- PbSi5 (space group P3m1): r2SCAN meta-GGA (remark: without LO-TO splitting) top zone-centre optical mode 485 cm⁻¹
- ordered NaReAs₀.₅P₀.₅ (space group P4mm, tetragonal): PET-OMat-S (machine-learned potential) (remark: without LO-TO splitting) top zone-centre optical mode 327 cm⁻¹
- NiTi2 (space group Fm-3m), on the lattice of NiCu2: GGA-PBEsol (remark: without LO-TO splitting) top zone-centre optical mode 340 cm⁻¹
- LiNbO3-type MgTiO₃: GGA-PBE (remark: without LO-TO splitting) top zone-centre optical mode 763 cm⁻¹ [experiment: MgTiO3 (R-3): highest zone-centre phonon 714 cm⁻¹ (powder, 293 K, Raman spectroscopy)]
- ordered W₀.₅Mo₀.₅O₃ (space group P4mm, tetragonal): GGA-PBEsol (remark: without LO-TO splitting) top zone-centre optical mode 1015 cm⁻¹
- MoSTe, two-dimensional crystal, +1.5% biaxial strain in its plane: GGA-PBEsol (remark: without LO-TO splitting) top zone-centre optical mode 410 cm⁻¹
- chalcopyrite-type ZnSnP₂: GGA-PBE (remark: without LO-TO splitting) top zone-centre optical mode 338 cm⁻¹
- BAs, sheet: GFN1-xTB (tight binding) (remark: without LO-TO splitting) top zone-centre optical mode 852 cm⁻¹
- IrCo3Si4 (space group R3): GGA-PBE (remark: without LO-TO splitting) top zone-centre optical mode 421 cm⁻¹
- ordered W₀.₅Mo₀.₅S₂, two-dimensional crystal, +6% uniaxial strain in its plane, at right angles to a shortest lattice vector: PET-OMat-S (machine-learned potential) (remark: without LO-TO splitting) top zone-centre optical mode 435 cm⁻¹
- wurtzite ZnS (space group P63mc), started as wurtzite: GGA-PBEsol (remark: without LO-TO splitting) top zone-centre optical mode 337 cm⁻¹ [experiment: ZnS (F-43m): highest zone-centre phonon 276.9 cm⁻¹ (inelastic neutron scattering at room temperature)]
- NaAgSc2Te4 (space group P4/mmm): GGA-PBE (remark: without LO-TO splitting) top zone-centre optical mode 226 cm⁻¹